GGA-PBEsol run on Al7As4Sb3 (R3), +0.8% uniaxial strain parallel to [0001] finished: calculated lowest direct bandgap = 1.470 eV
M05-2X run on RbZn2Cl5 (C2) finished: calculated lowest direct bandgap = 8.351 eV
vdW-DF-cx run on Rb2MgHgF6 (Fm-3m) finished: calculated lowest direct bandgap = 3.426 eV
r²SCAN+D3(BJ) run on CBr2Se4 (Pna2_1), pressurized to 0.5 GPa finished: calculated lowest direct bandgap = 1.659 eV
HSE06 run on Cd4SnSe5 (I-4), at the lattice parameters of Cd4ZnSe5 finished: calculated lowest direct bandgap = 1.903 eV, harmonic average of the effective mass of holes over crystal directions = 4.118 m_e
HSE06 run on Ba3V2O8 (C2/m) finished: calculated lowest direct bandgap = 5.623 eV [measured: Ba3V2O8 (R-3m): band gap = 3.57 eV (powder, UV-vis diffuse reflectance)]
MS-PBEl run on Ba3SrNb2O9 (P-3m1), +2.4% uniaxial strain parallel to [11-20] finished: calculated lowest direct bandgap = 3.257 eV
HSEsol run on ScHSSe (Cmc2_1), +2% (010) biaxial strain finished: calculated lowest direct bandgap = 2.440 eV, median energy of optical transitions = 5.969 eV
evGW0@r²SCAN run on Mg4Te2I3Br (Cm) finished: calculated lowest direct bandgap = 2.943 eV
HSE12 run on SrMg3PbN4 (Cm) finished: calculated lowest direct bandgap = 1.676 eV
RS-DDH run on SeOH2 (Pca2_1), pressurized to 6 GPa finished: calculated lowest direct bandgap = 3.244 eV
SCAN0 run on C24H28N2O4 (C2/c), pressurized to 2 GPa finished: calculated lowest direct bandgap = 2.990 eV
r²SCAN+rVV10 run on TlSnSbBr6 (P312), ε_biax = -3.6% in the (0001) plane, all other strains zero finished: calculated lowest direct bandgap = 2.129 eV
HSE06+D3 run on COSe (R3m), pressurized to 1 GPa finished: calculated lowest direct bandgap = 5.216 eV, harmonic average of the effective mass of holes over crystal directions = 2.068 m_e
GLLB-SC run on PbCdSe2 (P6_3mc), -3% uniaxial strain parallel to [11-20] finished: calculated lowest direct bandgap = 2.200 eV
PBE0 run on ZnSiO3 (R-3c) finished: calculated lowest direct bandgap = 6.515 eV